Q: What does GW (G0W0 from PBE) give for fluorite CdF2 (Fm-3m)?
A: The calculated bandgap is 5.6 eV.
In experiments on it, the band gap is 8.0 eV (approximate value).

Task: estimate the DFT-LDA result for Cu2 Ga1 In1 O4 (P-3m1, #164) (ε_biax = +2.4% in the (10-10) plane) (remark: doubtful: the gap is so narrow that the bands may be crossed or inverted).
Answer: calculated bandgap 0.1 eV

Q: What does GW (G0W0 from PBE) give for Bi1 Nb1 O4 (Cmmm, #65)?
A: The calculated bandgap is 2.1 eV.
When Bi1 Nb1 O4 (phase not stated) is measured, the band gap is 3.5 eV.

Q: What does PBEsol+D3 give for Te1 Zn1 (F-43m, #216)?
A: The calculated bandgap is 1.4 eV.
When it is measured, the band gap is 2.28 eV (cubic, 300 K, direct).

Q: What does LAK give for beta-Sn?
A: The calculated bandgap is 0.0 eV.
Experimentally, Sn (I41/amd) has a band gap of 0 eV (a metal, no gap).

Task: estimate the GGA-PBE result for Ga1 La2 O6 Ti1 (P4/mmm, #123) (under 5 GPa pressure).
Answer: calculated bandgap 0.0 eV

Task: estimate the HSE06@PBE result for PbMgS2 (P3m1).
Answer: calculated bandgap 1.8 eV

Task: estimate the GW (G0W0 from PBEsol) result for 3R-MoS2.
Answer: calculated bandgap 1.1 eV

Task: estimate the MS2 result for Mg1 S6 Zn5 (P3m1, #156).
Answer: calculated bandgap 2.7 eV

Q: What does HSE06@PBE give for a free-standing 2D crystal of Pt1 S4 Sn1 (+2% in-plane biaxial strain)?
A: The calculated bandgap is 2.2 eV.

Task: estimate the LAK result for Mo1 P1 (P6_3/mmc, #194).
Answer: calculated bandgap 0.0 eV
Experimentally, Mo1 P1 (P-6m2) has a band gap of 0 eV (a metal, no gap).

Task: estimate the PBE0@PBE result for Ca1 S2 (I4/mmm, #139).
Answer: calculated bandgap 2.9 eV